{"compound": "AuSb2", "space_group": "Pnnm", "measured": "AuSb2 (Fm-3m): volume = 24.57 Å³/atom (diffraction)", "method": "MS-B86bl", "volume [Å3/atom]": 26.1}
{"compound": "t-Se", "system": "under uniaxial strain of -0.75% in the [1-100] direction", "measured": "unstrained Se (P3221): volume = 27.10 Å³/atom (diffraction)", "method": "HSE06+D3", "volume [Å3/atom]": 29.5}
{"compound": "BiCd2MgClI2", "space_group": "Pm", "method": "PBEsol", "volume [Å3/atom]": 38.1}
{"compound": "ZrTaP", "space_group": "P-62m", "method": "r2SCAN", "volume [Å3/atom]": 16.9}
{"compound": "zinc-blende ZnS", "space_group": "F-43m", "system": "-1% biaxial strain in the (110) plane", "measured": "unstrained ZnS (F-43m): volume = 19.84 Å³/atom (diffraction)", "method": "Stillinger-Weber (force field)", "volume [Å3/atom]": 19.6}
{"compound": "zincblende CuBr", "system": "at 1.5 GPa", "measured": "CuBr (F-43m) at ambient pressure: volume = 23.09 Å³/atom (diffraction)", "method": "GFN1-xTB (tight binding)", "volume [Å3/atom]": 23.8}
{"compound": "V2HfS6", "space_group": "P-31m", "method": "HSE06+D3(BJ)", "volume [Å3/atom]": 18.4}
{"compound": "InAl2GaAsBi3", "space_group": "Pm", "method": "r²SCAN+D4", "volume [Å3/atom]": 30.7}